Calculated properties

## triclinic C₂₂H₂₂N₄ (space group P1̄, #2)
r2SCAN + spin-orbit coupling results
r²SCAN bandgap including SOC: 3.33 eV

## tetragonal MgTiPd₂Bi₂ (space group I4̄2d, #122)
r2SCAN + spin-orbit coupling results
r²SCAN bandgap including SOC: 0.18 eV

## BaLaS2F (space group P4/nmm)
r2SCAN + spin-orbit coupling results
r²SCAN bandgap including SOC: 0.75 eV

## triclinic C₂₀H₁₈CdN₂O₁₀ (space group P1̄, #2)
r2SCAN + spin-orbit coupling results
r²SCAN bandgap including SOC: 1.90 eV

## rhombohedral Rb₃NbTe₃Se (space group R3m, #160)
r2SCAN + spin-orbit coupling results
r²SCAN bandgap including SOC: 1.34 eV

## triclinic RuMo₂Se₄ (space group P1̄, #2)
r2SCAN + spin-orbit coupling results
r²SCAN bandgap including SOC: 0.53 eV
measured: RuMo2Se4 (Chevrel phase, R-3): band gap = 1.3 eV

## Li2GaAlTe4 (space group I-4)
r2SCAN + spin-orbit coupling results
r²SCAN bandgap including SOC: 1.82 eV

## orthorhombic RbSn₃As₃ (space group Pnma, #62)
r2SCAN + spin-orbit coupling results
r²SCAN bandgap including SOC: 0.77 eV

## HgP2 (space group P43212)
r2SCAN + spin-orbit coupling results
r²SCAN bandgap including SOC: 1.35 eV

## orthorhombic Mg₂SnGeN₄ (space group Pmn2₁, #31)
r2SCAN + spin-orbit coupling results
r²SCAN bandgap including SOC: 1.94 eV

## C28H20N4O10 (space group P-1)
r2SCAN + spin-orbit coupling results
r²SCAN bandgap including SOC: 1.01 eV

## rhombohedral BaSr(SeO₄)₂ (space group R3̄, #148)
r2SCAN + spin-orbit coupling results
r²SCAN bandgap including SOC: 4.78 eV

## tetragonal Ac₃Nb₂N₅S₂ (space group I4/mmm, #139)
r2SCAN + spin-orbit coupling results
r²SCAN bandgap including SOC: 0.24 eV

## RhPSe (space group Pbca)
r2SCAN + spin-orbit coupling results
r²SCAN bandgap including SOC: 1.08 eV

## C2H7BF4N4O (space group P21/c)
r2SCAN + spin-orbit coupling results
r²SCAN bandgap including SOC: 5.53 eV

## tetragonal ordered GaSb₀.₅P₀.₅ (space group I4̄2d, #122)
r2SCAN + spin-orbit coupling results
r²SCAN bandgap including SOC: 1.13 eV

## olivine Cd₂GeO₄
r2SCAN + spin-orbit coupling results
r²SCAN bandgap including SOC: 1.75 eV
measured: optical gap = 3.15 eV (taken as an indirect transition, at an unstated temperature, from photoelectrolysis spectra)

## trigonal Ca₁₀(PO₄)₆S (space group P3̄, #147)
r2SCAN + spin-orbit coupling results
r²SCAN bandgap including SOC: 4.34 eV

## rhombohedral BiAuO₂ (space group R3̄m, #166)
r2SCAN + spin-orbit coupling results
r²SCAN bandgap including SOC: 0.38 eV

## monoclinic CeAgO(AsO₄) (space group C2/c, #15)
r2SCAN + spin-orbit coupling results
r²SCAN bandgap including SOC: 1.48 eV

## monoclinic LaYS₃ (space group P2₁/m, #11)
r2SCAN + spin-orbit coupling results
r²SCAN bandgap including SOC: 1.10 eV
measured: band gap = 2.0 eV (at an unstated temperature)

## CaBeCl4 (space group I41/amd)
r2SCAN + spin-orbit coupling results
r²SCAN bandgap including SOC: 6.45 eV

## orthorhombic Tl₂CaBr₄ (space group Pbam, #55)
r2SCAN + spin-orbit coupling results
r²SCAN bandgap including SOC: 3.05 eV

## monoclinic Ag₂UO₂(SeO₃)₂ (space group P2₁/c, #14)
r2SCAN + spin-orbit coupling results
r²SCAN bandgap including SOC: 1.42 eV

## cubic Cs₂B₁₂Cl₁₂ (space group Fm3̄, #202)
r2SCAN + spin-orbit coupling results
r²SCAN bandgap including SOC: 4.02 eV

## triclinic Na₄O(CO₃) (space group P1, #1)
r2SCAN + spin-orbit coupling results
r²SCAN bandgap including SOC: 2.29 eV

## monoclinic K₂RuO₂F₄ (space group C2/m, #12)
r2SCAN + spin-orbit coupling results
r²SCAN bandgap including SOC: 1.45 eV

## orthorhombic BaSb₂O₆ (space group Fddd, #70)
r2SCAN + spin-orbit coupling results
r²SCAN bandgap including SOC: 3.17 eV

## orthorhombic KGaF₄ (space group Cmcm, #63)
r2SCAN + spin-orbit coupling results
r²SCAN bandgap including SOC: 6.48 eV

## rock salt MgO
r2SCAN + spin-orbit coupling results
r²SCAN bandgap including SOC: 5.67 eV
measured: band gap = 7.8 eV (magnesia)

## Ba2Ca2Sb2S (space group I4/mmm)
r2SCAN + spin-orbit coupling results
r²SCAN bandgap including SOC: 0.70 eV

## rhombohedral Pb₃I₄Br₂ (space group R3̄m, #166)
r2SCAN + spin-orbit coupling results
r²SCAN bandgap including SOC: 1.78 eV